ε-FeSi [P213], at 4 GPa by GLLB-SC => calculated minimum direct band gap 0.398 eV; vs measured: FeSi (cubic FeSi (B20), P213) at ambient pressure: smallest direct gap 0.07 eV (single crystal, 7 K, spectroscopic ellipsometry)
CuIn2SbSe2 [#119], using the CuIn2AsSe2 cell parameters by PBEsol0 => calculated minimum direct band gap 1.032 eV